Computed values

At the DFT (PBEsol) level, CsRbPb2I6 in P4/mmm shows a mean electron mass of 0.15 m_e.
At the DFT (PBEsol) level, YAgTi2O6 in Pmn2_1 (remark: doubtful) shows a mean electron mass of 1.17 m_e.
According to DFT (PBEsol), Li3SbS3 in R3c has a mean electron mass of 0.53 m_e.
According to DFT (PBEsol), LiNbO3 in C2/m (+1% uniaxial strain along [010], other dimensions held) (remark: doubtful) has a mean electron mass of 3.47 m_e.
According to DFT (PBE), Mg3CdZn2O6 in Cm (-2% biaxial strain in the (001) plane) has a mean electron mass of 0.26 m_e.
According to DFT (r2SCAN), Li8HfO6 in R-3 (+1.2% biaxial strain in the (0001) plane) has a mean electron mass of 1.54 m_e.
At the PW91 level, GeHf3O8 in Pmmm shows a mean electron mass of 0.32 m_e.
At the DFT (PBE) level, Ge3Si3N8 in Imm2 (+2.25% biaxial strain in the (100) plane, other dimensions held) shows a mean electron mass of 0.42 m_e.
According to DFT-LDA, TlBiOSe in C2/m (remark: doubtful) has a mean electron mass of 0.15 m_e.
According to GFN1-xTB (tight binding), GeSi2 in Cm (+1.5% uniaxial strain along [001]) (remark: doubtful: the gap is so narrow that the bands may be inverted) has a mean electron mass of 0.31 m_e.
According to DFT (PBE), Ga4P3F3 in C2 has a mean electron mass of 0.13 m_e.
At the WC level, ordered Mg0.25Zn0.75O in P3m1 (+1.6% biaxial strain in the (0001) plane, other dimensions held) shows a mean electron mass of 0.19 m_e.
At the DFT-LDA level, Al4PAs2Sb in Pm (+2.4% uniaxial strain along [001], other dimensions held) shows a mean electron mass of 0.24 m_e.
According to LAK, CaAl2HfO6 in P4/mmm has a mean electron mass of 0.63 m_e.
According to DFT (PBEsol), 2H-CuInO2 in P63/mmc has a mean electron mass of 0.49 m_e.
According to WC, CdBe2N2 in P-3m1 has a mean electron mass of 0.22 m_e.
According to DFT (PBE), Li5SbO in F-43m (on the lattice of Li5BiO) has a mean electron mass of 0.10 m_e.
According to DFT (PBEsol), a sheet of NbOBrI (+1.5% biaxial strain in its plane) has a mean electron mass of 0.63 m_e.
According to GFN1-xTB (tight binding), W3MoS8 in Imm2 (+1.5% shear strain between [100] and [010]) (remark: doubtful) has a mean electron mass of 0.88 m_e.
At the DFT (r2SCAN) level, RbLiSO in P3m1 shows a mean electron mass of 0.96 m_e.
At the DFT-LDA level, Sc2YAlO6 in P-6m2 (at 16 GPa) shows a mean electron mass of 0.58 m_e.
At the DFT (PBEsol) level, ZrSnGeSi3N8 in R3m (+2.4% uniaxial strain along [0001], other dimensions held) shows a mean electron mass of 0.17 m_e.
According to DFT (r2SCAN), HfZr2SiO8 in I-4 (remark: doubtful) has a mean electron mass of 3.01 m_e.
According to DFT (PBEsol), ZnSe (+3.6% biaxial strain in the (001) plane) has a mean electron mass of 0.08 m_e. In the lab, unstrained ZnSe (F-43m) shows an electron mass of 0.13 m_e.
According to GLLB-SC, ordered Sn0.2Si0.8C in P3m1 has a mean electron mass of 0.36 m_e.
At the DFT-LDA level, MgCdGe2O4 in P4mm (remark: doubtful) shows a mean electron mass of 0.75 m_e.
According to DFT (r2SCAN), LiHS in Pmc2_1 has a mean electron mass of 0.49 m_e.
According to DFT (r2SCAN), Sr2HfZrO6 in P4/m (on the lattice of Sr2HfTiO6) has a mean electron mass of 0.50 m_e.
According to DFT (PBE), As2Sb2SeTe5 in Pm has a mean electron mass of 0.25 m_e.
According to DFT (PBE), Pb2ZrTiO6 in R3m (+0.5% biaxial strain in the (0001) plane) has a mean electron mass of 1.56 m_e.
According to RPBE, YAl2GaN4 in Cmmm (+4.5% biaxial strain in the (010) plane) has a mean electron mass of 0.18 m_e.
At the WC level, ordered Hf0.75Zr0.25O2 in Pmm2 (remark: doubtful: the result may have an error that comes from the set-up or the analysis) shows a mean electron mass of 0.96 m_e.